Simulation summary

Within DFT (r2SCAN), KNa2P in Immm is found to have a lattice constant a of 5.073 Å, a lattice constant b of 5.074 Å, a lattice constant c of 7.175 Å, a density of 2.087 g/cm³, a mean distance to the nearest neighbour of 3.107 Å and a mean distance from P to its 8 nearest neighbours of 3.107 Å.
cubic ScZrW₄ in F-43m, no. 216 (-2.25% (111) biaxial strain) was studied in DFT (r2SCAN), where its lattice constant a equals 7.553 Å, its density equals 13.45 g/cm³, its mean distance to the nearest neighbour equals 2.794 Å, its shortest distance from W to its first shell of neighbours equals 2.627 Å, its longest distance from W to its first shell of neighbours equals 2.714 Å and its strain normal to the (111) plane equals 2.004 %.
orthorhombic B₅N₃PAs in Imm2, no. 44 was studied in DFT (r2SCAN), where its lattice constant a equals 2.865 Å, its lattice constant b equals 2.877 Å, its lattice constant c equals 20.23 Å, its density equals 4.022 g/cm³, its mean distance to the nearest neighbour equals 1.730 Å and its shortest distance from B to its first shell of neighbours equals 1.661 Å.
Within DFT (r2SCAN), rhombohedral CdHg₄SeTe₄ in R3m, no. 160 (+4.5% (11-20) biaxial strain) is found to have a lattice constant a of 4.712 Å, a lattice constant c of 58.61 Å, a density of 6.943 g/cm³, a mean distance to the nearest neighbour of 2.829 Å, a shortest distance from Hg to its first shell of neighbours of 2.759 Å and a longest distance from Hg to its first shell of neighbours of 2.918 Å.
Within DFT (r2SCAN), Ca2MgPAs in Cmc21 is found to have a lattice constant a of 4.219 Å, a lattice constant b of 15.94 Å, a lattice constant c of 7.286 Å, a density of 2.851 g/cm³, a mean distance to the nearest neighbour of 2.708 Å and a mean distance from Mg to its 4 nearest neighbours of 2.627 Å.
Within DFT (r2SCAN), spinel CdAl₂O₄ is found to have a lattice constant a of 8.376 Å, a density of 5.208 g/cm³, a mean distance to the nearest neighbour of 1.964 Å and a mean distance from Al to its 6 nearest neighbours of 1.940 Å.
orthorhombic Ti₃Al₅ in Fmm2, no. 42 was studied in DFT (r2SCAN), where its lattice constant a equals 5.931 Å, its lattice constant b equals 7.750 Å, its lattice constant c equals 11.33 Å, its density equals 3.552 g/cm³ and its mean distance to the nearest neighbour equals 2.766 Å.
Measurements on Ba2Cu2CoO2S2 (I4/mmm) at ambient pressure find a = 4.064, c = 18.887 Å (298 K, time-of-flight neutron powder diffraction). Within DFT-PBEsol, tetragonal Ba₂Cu₂CoO₂S₂ in I4/mmm, no. 139 (pressurized to 12 GPa) is found to have a lattice constant a of 3.747 Å, a lattice constant c of 18.81 Å, a density of 7.001 g/cm³, a mean distance to the nearest neighbour of 2.236 Å, a shortest distance from O to its first shell of neighbours of 1.874 Å and a longest distance from O to its first shell of neighbours of 1.874 Å.
tetragonal Ni₄Zn₃Al in I4/mmm, no. 139 (pressurized to 7.5 GPa) was studied in DFT (r2SCAN), where its lattice constant a equals 3.741 Å, its lattice constant c equals 12.75 Å, its density equals 8.521 g/cm³, its mean distance to the nearest neighbour equals 2.452 Å, its shortest distance from Al to its first shell of neighbours equals 2.448 Å and its longest distance from Al to its first shell of neighbours equals 2.645 Å.
Experiment gives CB4Cl6O (R3m) at ambient pressure a = 11.15, c = 7.586 Å (292 K, diffraction). Within r2SCAN+D3(BJ), rhombohedral CB₄Cl₆O in R3m, no. 160 (pressurized to 4.5 GPa) is found to have a lattice constant a of 10.19 Å, a lattice constant c of 6.929 Å, a density of 2.272 g/cm³, a mean distance to the nearest neighbour of 1.601 Å, a shortest distance from C to its first shell of neighbours of 1.125 Å and a longest distance from C to its first shell of neighbours of 1.125 Å.
orthorhombic B₄P₃Sb in Amm2, no. 38 (under uniaxial strain of +0.75% in the [100] direction) was studied in DFT (r2SCAN), where its lattice constant a equals 3.356 Å, its lattice constant b equals 6.682 Å, its lattice constant c equals 9.456 Å, its density equals 4.040 g/cm³, its mean distance to the nearest neighbour equals 1.993 Å and its shortest distance from B to its first shell of neighbours equals 1.926 Å.
Within DFT-PBEsol, orthorhombic Pb₂HfTiO₆ in Imm2, no. 44 is found to have a lattice constant a of 5.389 Å, a lattice constant b of 5.409 Å, a lattice constant c of 9.619 Å, a density of 8.726 g/cm³, a mean distance to the nearest neighbour of 2.052 Å and a shortest distance from O to its first shell of neighbours of 1.861 Å.
Within DFT (r2SCAN), trigonal MgAu₂ZnAl in P3m1, no. 156 is found to have a lattice constant a of 4.446 Å, a lattice constant c of 5.248 Å, a density of 9.437 g/cm³ and a mean distance to the nearest neighbour of 2.562 Å.
Within DFT (r2SCAN), orthorhombic CaLaNiCu in Amm2, no. 38 (under uniaxial strain of -1.5% in the [001] direction) is found to have a lattice constant a of 4.159 Å, a lattice constant b of 4.027 Å, a lattice constant c of 11.03 Å, a density of 5.414 g/cm³, a mean distance to the nearest neighbour of 2.762 Å and a shortest distance from Ni to its first shell of neighbours of 2.524 Å.
Within DFT (r2SCAN), WRu2Zn in Fm-3m (at 5 GPa) is found to have a lattice constant a of 6.043 Å, a density of 13.59 g/cm³, a mean distance to the nearest neighbour of 2.617 Å, a shortest distance from W to its first shell of neighbours of 2.617 Å, a longest distance from W to its first shell of neighbours of 2.617 Å and a change in volume of -1.702 %.
Within DFT (r2SCAN), orthorhombic W₂AuPd₃ in Pmm2, no. 25 is found to have a lattice constant a of 2.769 Å, a lattice constant b of 3.999 Å, a lattice constant c of 8.245 Å, a density of 16.07 g/cm³, a mean distance to the nearest neighbour of 2.704 Å and a shortest distance from Pd to its first shell of neighbours of 2.688 Å.